Within MACE-MPA-0 (machine-learned potential), CsCl-type InRh (#221) is found to have an atomic volume of 17.0 Å³ per atom. In the lab, it shows a volume of 16.32 Å³/atom (diffraction). Au2Zr3Ti3 (#155) (at the lattice parameters of Ti3Nb3Au2) was studied in rev-vdW-DF2, where its density of electronic states g(E) within roughly 0.2 eV on either side of the Fermi level equals 0.910 states/eV per atom. Ir4Fe (#166) was studied in OFR2, where its density of electronic states g(E) within roughly 0.2 eV on either side of the Fermi level equals 0.979 states/eV per atom, its spin polarization near the Fermi level equals -8.28 % and its largest atomic spin magnetic moment equals 2.645 μ_B. Within DFT (r2SCAN), Co2HfSi2 (I4/mmm) (-1.5% biaxial strain in the (100) plane) is found to have a density of electronic states g(E) within roughly 0.2 eV on either side of the Fermi level of 0.442 states/eV per atom, a polarization-averaged intraband plasma energy of 4.544 eV, a directionally averaged resistivity–mean free path product of 12.71 10⁻¹⁶ Ω m², an E_strained − E_unstrained of 7.278 meV per atom and a mean in-plane normal stress in the tension-positive convention of -6.070 GPa.